Q: What does PET-MAD-S 1.6 (machine-learned potential) give for ordered Hg$_{0.75}$Zn$_{0.25}$Te (I$\bar{4}$2m)?
A: The stiffness matrix element C44 is 22.36 GPa, the ν$_{VRH}$ is 0.337, the v$_{L}$ (polycrystal) is 2.907 km s⁻¹, the v$_{t}$ (polycrystal) is 1.440 km s⁻¹ and the Debye temperature from elastic wave velocities is 149.2 K.

Q: What does r2SCAN meta-GGA give for FeGa (Pm-3m)?
A: The cell volume per atom is 12.7 A^3/atom.
Experiment gives FeGa (R-3m) a volume of 13.33 Å³/atom (diffraction).

Task: estimate the r2SCAN meta-GGA result for ordered Mg$_{0.2}$Zn$_{0.8}$S$_{0.6}$Se$_{0.4}$ (R3m) (+3.6% uniaxial strain along [1-100]).
Answer: strain energy 6.993 meV per atom and uniaxial stress (+ tensile, − compressive) 2.939 GPa

Task: estimate the r2SCAN meta-GGA result for ZnGa2SnAs4 (I-42m) (on the lattice of CdGa2SnAs4).
Answer: calculated E$_{gap}$ 0.22 eV